Simulation summary

1. Au4InGe [#187]: DFT-PBE mass per unit volume 14.02 g/cc, average nearest-neighbor distance 2.809 Å, unit-cell parameter a 4.816 Å, cell length c 5.752 Å, average first-shell bond length around the Au site 3.048 Å
2. barium zinc tungstate (Ba2ZnWO6) [#225]: DFT-PBEsol mass per unit volume 7.776 g/cc, average nearest-neighbor distance 2.135 Å, unit-cell parameter a 8.090 Å, avg. NN distance at the Zn site (6 neighbors) 2.115 Å [measured: a = 8.118 Å (powder XRD)]
3. ordered Mg0.25Cd0.5Zn0.25Te [#8]: DFT-PBEsol mass per unit volume 5.277 g/cc, average nearest-neighbor distance 2.720 Å, unit-cell parameter a 16.70 Å, b-axis lattice constant 4.497 Å, cell length c 7.820 Å, β angle of the conventional unit cell 117.9 deg
4. SrZrNi4Si4 [P4mm]: DFT-PBE mass per unit volume 5.758 g/cc, average nearest-neighbor distance 2.435 Å, unit-cell parameter a 3.934 Å, cell length c 9.801 Å, average first-shell bond length around the Ni site 2.326 Å
5. In2VCS [#187]: DFT-PBE mass per unit volume 5.533 g/cc, average nearest-neighbor distance 2.452 Å, unit-cell parameter a 3.477 Å, cell length c 9.306 Å, avg. NN distance at the In site (4 neighbors) 2.755 Å
6. Cd5Pb3Te8 [#8]: DFT-PBE mass per unit volume 6.114 g/cc, average nearest-neighbor distance 2.901 Å, unit-cell parameter a 32.38 Å, b-axis lattice constant 4.706 Å, cell length c 7.881 Å, β angle of the conventional unit cell 94.20 deg
7. ordered GeS0.5Te0.5 [#123]: DFT-PBE mass per unit volume 5.284 g/cc, average nearest-neighbor distance 2.882 Å, unit-cell parameter a 4.076 Å, cell length c 5.767 Å, avg. NN distance at the Ge site (6 neighbors) 2.883 Å
8. ZrPt2Se6 [P-3m1]: PBE+D3(BJ) mass per unit volume 8.225 g/cc, average nearest-neighbor distance 2.575 Å, unit-cell parameter a 3.742 Å, cell length c 15.90 Å, avg. NN distance at the Zr site (6 neighbors) 2.693 Å
9. Li2Sn2O5 [#37]: DFT-PBEsol mass per unit volume 4.048 g/cc, average nearest-neighbor distance 1.936 Å, unit-cell parameter a 6.246 Å, b-axis lattice constant 16.63 Å, cell length c 5.234 Å, avg. NN distance at the Sn site (4 neighbors) 1.963 Å
10. MgCuZn2O4 [#8]: DFT-PBEsol mass per unit volume 4.996 g/cc, average nearest-neighbor distance 1.951 Å, unit-cell parameter a 11.75 Å, b-axis lattice constant 3.239 Å, cell length c 5.603 Å, β angle of the conventional unit cell 118.3 deg
11. MoTiSi2 [#166]: DFT-PBEsol mass per unit volume 5.334 g/cc, average nearest-neighbor distance 2.494 Å, unit-cell parameter a 3.465 Å, cell length c 17.96 Å, avg. NN distance at the Mo site (6 neighbors) 2.489 Å
12. CoIr3Si4 [Pm]: DFT-PBEsol mass per unit volume 11.64 g/cc, average nearest-neighbor distance 2.356 Å, unit-cell parameter a 5.489 Å, b-axis lattice constant 3.101 Å, cell length c 6.271 Å, β angle of the conventional unit cell 90.48 deg